GFN1-xTB (tight binding) predicts that 2H-tungsten diselenide has a mean atomic volume of 18.9 Å³ per atom. Measurements on WSe2 (P63/mmc) find a volume of 20.26 Å³/atom (diffraction).
MACE-MPA-0+D3(BJ) (machine-learned potential) predicts that rhombohedral gallium aluminum oxide (Ga₃AlO₆) (R3) (-2.4% uniaxial strain along [1-100]) has a mean atomic volume of 9.4 Å³ per atom.